Simulation summary

## tetragonal AgAuBi₂Sr₂ (P4̄m2, tetragonal)
HSE06 results
remark: without LO-TO splitting
highest zone-center phonon: 133 cm⁻¹

## cubic CoFeTaTi (F4̄3m, cubic), (001) biaxial strain, ε = -3%
r²SCAN results
remark: doubtful
orbital moment of the most magnetic element: 0.061 μB
energy relative to the unstrained cell: 25.91 meV/atom
mean in-plane stress, positive in tension: -10.33 GPa

## hexagonal B₆MgV₂ (P6/mmm, hexagonal)
r²SCAN results
bulk modulus: 243 GPa

## monoclinic HgPb₃S₆Sn₂ (C2/m, monoclinic)
vdW-DF2 results
calculated smallest direct gap: 0.766 eV

## orthorhombic In₄NbRh₆Ti (Cmmm, orthorhombic)
HSE06 results
density of states within about 0.4 eV of the Fermi level: 0.391 states/eV per atom

## trigonal CdGeO₆Te (P312, trigonal)
PBEsol results
bulk modulus: 131 GPa

## tetragonal CoPd₂Zn (P4mm, tetragonal), (001) biaxial strain, ε = +0.75%
LDA results
orbital moment of the most magnetic element: 0.089 μB
energy relative to the unstrained cell: 0.568 meV/atom
mean in-plane stress, positive in tension: 0.860 GPa

## monoclinic LiO₆Zr₃ (Cm, monoclinic)
MS-B86bl results
density of states within about 0.2 eV of the Fermi level: 0.343 states/eV per atom

## TiCoPtAl (F-43m), +2.4% uniaxial strain along [001]
EAM (force field) results
energy relative to the unstrained cell: -2.018 meV/atom
uniaxial stress, positive in tension: -1.846 GPa

## monoclinic Ge₇PbSeTe₇ (Cm, monoclinic), uniaxially strained by -4.5% along [100], zero transverse strain
SevenNet-0 (machine-learned potential) results
energy relative to the unstrained cell: 5.392 meV/atom
uniaxial stress, positive in tension: -1.461 GPa

## Pt3Sn (Fm-3m)
OFR2 results
formation energy: -0.22 eV per atom
expt.: Pt3Sn (Pm-3m): formation enthalpy = -200.8 kJ/mol (298 K, direct calorimetry)

## orthorhombic CuHf₄Rh (Cmmm, orthorhombic)
r²SCAN results
reflectance at 589 nm: 55.91 %
extinction coefficient at 589 nm: 3.391
refractive index at 193 nm: 1.497

## Cd4Sn4PNAs6 (P1), on the lattice of Zn4Sn4PNAs6
PBEsol results
mean distance to the nearest neighbour: 2.389 Å

## tetragonal Au₈W (I4/mmm, tetragonal)
PBEsol results
volume: 16.9 Å³ per atom

## VFeCoAg (Pmmm)
PET-OMat-S (machine-learned potential) results
volume: 13.1 Å³ per atom

## orthorhombic AuIn₄Pd₅ (Immm, orthorhombic)
r²SCAN results
volume: 19.0 Å³ per atom

## tetragonal Al₃Fe₂Ni (P4/mmm, tetragonal)
MACE-MPA-0 (machine-learned potential) results
formation energy: -0.45 eV per atom

## Ir
LDA results
bulk modulus: 413 GPa
expt.: bulk modulus = 341 GPa (fcc, 300 K, neon pressure medium, to 70 GPa, XRD compression)

## triclinic C₁₂H₁₂Cl₄N₂Ni (P1̄, triclinic)
rVV10 results
volume: 11.2 Å³ per atom

## monoclinic Ni₆Pd₂Pt (C2/m, monoclinic), lattice fixed to that of PtPd₂Cu₆
r²SCAN results
magnetic moment: 0.68 μB per atom

## triclinic Br₆PdTe₂ (P1̄, triclinic)
rVV10 results
electron effective mass: 0.70 electron masses

## tetragonal AuGa₅Ru₄ (P4/mmm, tetragonal)
SG4 results
formation energy: -0.30 eV per atom

## BaTeBr (Immm)
r²SCAN results
remark: doubtful
hole mass (harmonic mean over directions): 1.049 m_e

## CNb₂S MAX phase (P6₃/mmc, hexagonal)
LDA results
density of states within about 0.2 eV of the Fermi level: 0.451 states/eV per atom

## trigonal AgLi₃Sc₄Se₈ (P3̄m1, trigonal), lattice fixed to that of Li₃AgLu₄Se₈
PBEsol results
elastic constant C44: 15.01 GPa
Poisson's ratio (Hill average): 0.253
longitudinal speed of sound in a polycrystal: 3.975 km/s
transverse speed of sound in a polycrystal: 2.285 km/s
elastic Debye temperature: 270.7 K

## orthorhombic Au₂GeS₄Zn (Pmn2₁, orthorhombic)
SCAN results
electron effective mass: 0.41 electron masses

## monoclinic BiGe₂Se₃ (C2/m, monoclinic)
SevenNet-0 (machine-learned potential) results
remark: doubtful: it includes the strain energy of another functional's geometry
formation energy: -0.18 eV per atom

## hexagonal CeInZn (P6₃/mmc, hexagonal), +2.25% equibiaxial strain in (112̄0), other strain components zero
r²SCAN results
remark: doubtful: it relaxed to a cell whose proportions differ from the given one's by over 8%
density of states within about 0.2 eV of the Fermi level: 2.512 states/eV per atom
spin polarisation near the Fermi level: 81.80 %
largest spin moment on one atom: 0.854 μB
energy relative to the unstrained cell: 9.156 meV/atom
mean in-plane stress, positive in tension: 2.864 GPa

## HfSnPt2S8 (P2/m)
HISS+SOC results
calculated band gap: 0.83 eV

## tetragonal Al₃Au₂Pt (P4/mmm, tetragonal)
HSE06 results
formation energy: -0.54 eV per atom

## orthorhombic MoN₃VZr (Imm2, orthorhombic)
PET-OMat-S (machine-learned potential) results
formation energy: -0.82 eV per atom

## triclinic As₂O₂S (P1, triclinic), P1 configuration, 56% heteroatomic pairs
HSE06+D3 results
energy relative to the C2 order: -32.83 meV/atom